First-principles data

According to MACE-MPA-0 (machine-learned potential), RhIrCaO6 (No. 149) (on the lattice of BaIrRhO6) has a minimum optical phonon frequency ω_min at the Γ point (imaginary modes negative) of -107.6 1/cm.

According to r2SCAN, CdHgZn2Se4 (Cm) (-2% uniaxial strain along [100]) has an E_strained − E_unstrained of 1.796 meV/atom and a uniaxial stress (tension positive) of -1.101 GPa.

At the LDA level, Cr3Ta4 (No. 191) (+3.6% uniaxial strain along [0001]) shows a DOS within ~0.2 eV of E_F of 0.861 states/eV per atom.

At the r2SCAN level, SrLaIr4Ge4 (Cmmm) shows a minimum optical phonon frequency ω_min at the Γ point (imaginary modes negative) of 74.11 1/cm.

According to rVV10, GaBi3SeTe5 (Pm) has an average volume per atom of 33.6 A^3/atom.

According to mBEEF, Au2InSb (No. 166) (+2.4% uniaxial strain along [1-100], other dimensions held) has a DOS within ~0.2 eV of E_F of 0.435 states/eV per atom, a ⟨v_F⟩ of 11.08 10⁵ m/s, an E_strained − E_unstrained of 4.343 meV/atom and a uniaxial stress (tension positive) of 2.706 GPa.

At the PET-OMat-S (machine-learned potential) level, B2PAs (No. 115) (+0.75% biaxial strain in the (100) plane) shows a minimum optical phonon frequency ω_min at the Γ point (imaginary modes negative) of 252.5 1/cm.

According to PBEsol, RhKTe2 (No. 166) (remark: doubtful) has a static relative permittivity of 18.9.

According to PBEsol, Li3PSe4 (No. 31) has a formation energy from the elements of -0.75 eV/atom.

According to MACE-MPA-0 (machine-learned potential), HgGa4As4S (R3m) has a minimum optical phonon frequency ω_min at the Γ point (imaginary modes negative) of 22.70 1/cm.

According to PBEsol, Cd2MgS3 (No. 156) (+2.4% biaxial strain in the (0001) plane) has a relative change in the (0001) interplanar spacing of -2.099 %.

At the HSE06 level, InCuMgS3 (No. 8) (remark: doubtful: it includes the strain energy of another functional's geometry) shows a formation energy from the elements of -0.91 eV/atom.

According to r2SCAN, FeFrF6 (No. 166) (remark: without LO-TO splitting) has a highest Γ-point phonon frequency of 681 1/cm.

According to HSE06, HgAg2GeTe4 (No. 82) (-1.5% biaxial strain in the (001) plane) has a theoretical E_gap of 0.55 eV.

At the CHGNet 0.3.0 (machine-learned potential) level, SrAlO3 (Pm-3m) (remark: without LO-TO splitting) shows a highest Γ-point phonon frequency of 576 1/cm.

At the HSE06 level, HgAg2GeSe4 (No. 82) shows an average electron effective mass of 0.08 m₀.

At the vdW-DF3-opt2 level, beta-TiAl2O5 (+1% uniaxial strain along [001]) shows an E_strained − E_unstrained of 0.671 meV/atom and a uniaxial stress (tension positive) of 2.131 GPa.

Measurements on unstrained NiO (Fm-3m) find a volume of 9.08 Å³/atom (diffraction). At the PET-OMat-S (machine-learned potential) level, NiO (No. 166) (-2% uniaxial strain along [1-100]) shows an average volume per atom of 9.3 A^3/atom.

According to CAM-B3LYP, YKF4 (No. 123) has a theoretical smallest direct gap of 12.32 eV.

At the PBEsol level, PdCuBa2Ge6 (No. 38) shows a DOS within ~0.2 eV of E_F of 0.320 states/eV per atom, a G_VRH of 43.07 GPa, a Hill-averaged Young's modulus of 108.3 GPa, a Poisson's ratio (Voigt–Reuss–Hill average) of 0.257, a longitudinal wave velocity of the polycrystalline aggregate of 4.330 km/s and a transverse acoustic velocity v_T in polycrystalline form of 2.475 km/s.

At the MS-PBEl level, Cu2ZrP2 (P-3m1) (+1.5% uniaxial strain along [0001]) shows an average volume per atom of 15.5 A^3/atom.

At the HSE06 level, B4PAsSb2 (No. 25) (at 12 GPa) shows a theoretical E_gap of 0.77 eV.

According to MACE-MPA-0 (machine-learned potential), Co2WVSb2 (No. 115) has a formation energy from the elements of 0.10 eV/atom.

According to SOGGA11, AgFrF5 (No. 12) (remark: doubtful: it relaxed to a cell whose proportions differ from the given one's by over 8%) has a formation energy from the elements of -1.48 eV/atom.

According to SOGGA, ordered K1.5Na0.5Mo0.5W0.5O4 (No. 156) (-0.5% uniaxial strain along [11-20]) has a theoretical smallest direct gap of 4.628 eV.

At the r2SCAN level, Li2NaAsBr6 (No. 148) shows an average volume per atom of 27.0 A^3/atom.

According to PBEsol, LiHfRhSn (F-43m) (remark: doubtful) has a directional harmonic mean hole mass ⟨1/m_h*⟩⁻¹ of 0.639 m₀.

At the PBEsol level, IrRhPt10 (C2/m) shows a formation energy from the elements of 0.02 eV/atom.

At the HSE06 level, PdRb2F3Cl (No. 38) shows a formation energy from the elements of -2.12 eV/atom.

According to r2SCAN, Rb2KTcO4 (I-4) (at 10 GPa) has an average volume per atom of 16.4 A^3/atom.

According to optB88-vdW, ordered MoS1.25Se0.75 (No. 6) (remark: doubtful: it includes the strain energy of another functional's geometry) has a formation energy from the elements of -0.84 eV/atom.

According to rev-vdW-DF2+SOC, RbCoSe2 (I-4m2) has a DOS within ~0.2 eV of E_F of 0.937 states/eV per atom.